First-principles data

We ran DFT (r2SCAN) on Na2AuSn (F-43m) and found that its mean atomic volume is 21.3 Å³ per atom.

We ran PET-OMAD-S (machine-learned potential) on PbFCl-type BaFI and found that its mean atomic volume is 28.0 Å³ per atom. In experiments on it, the volume is 28.74 Å³/atom (diffraction).

When zinc-blende gallium arsenide (F-43m) (under biaxial strain of +3% in the (111) plane) is calculated with bond-order (force field), the mean atomic volume is 23.7 Å³ per atom. In experiments on unstrained GaAs (F-43m), the volume is 22.59 Å³/atom (diffraction).

We ran DFT (PBEsol) on cubic lithium bismuthide and found that its mean atomic volume is 18.6 Å³ per atom.